First-principles data

Calculations on tetragonal barium dioxide with evGW0@r2SCAN yield a theoretical band gap of 4.2 eV.
With HSE06, we obtain for LiAgP₂ (lithium silver phosphide) (space group Cc, #9) a theoretical band gap of 0.6 eV.
With HSE06, we obtain for tantalum diarsenide (TaAs₂) (space group C2/m, #12) a theoretical band gap of 0.0 eV.
With HSE12s, we obtain for TiAlB4 (space group P6/mmm) (1 + 1 superlattice) a theoretical band gap of 0.0 eV.
Calculations on a sheet of gallium monoselenide (GaSe) (180°-twisted bilayer with Se directly above non-interfacial Se) with HSE06+D3 yield a theoretical band gap of 2.3 eV.
With HSE12s, we obtain for intermetallic InSn (space group P4/mmm, #123) (m/n superlattice, m = 3, n = 3) a theoretical band gap of 0.0 eV. In experiments on InSn (phase not stated), the band gap is 0 eV (a metal, no gap).
With HSE06, we obtain for Ca₂MoWO₈ (calcium molybdenum tungsten oxide) (space group I4̄, #82) (m/n superlattice, m = 1, n = 1) a theoretical band gap of 5.3 eV.
With AM05, we obtain for BaF₂PbSb₂Zn₂ (space group P2₁/m, #11) (m/n superlattice, m = 2, n = 2) (remark: doubtful: the gap is so narrow that the bands may be crossed or inverted) a theoretical band gap of 0.0 eV.
Calculations on AgBrGa₂S₃ (space group Cm, #8) with MS2 yield a theoretical band gap of 1.7 eV.
With HSE06, we obtain for BaAlSnH (barium aluminum tin hydride) (space group P3m1, #156) a theoretical band gap of 1.1 eV.
Calculations on intermetallic Y₄AlGaSn₄ (space group Pmmm, #47) (m/n superlattice, m = 1, n = 1) with HISS yield a theoretical band gap of 0.0 eV.
Calculations on chalcopyrite zinc tin diarsenide with PBEsol+D3(BJ) yield a theoretical band gap of 0.0 eV. Experimentally, ZnSnAs2 (I-42d) has a band gap of 0.59 eV (single crystal).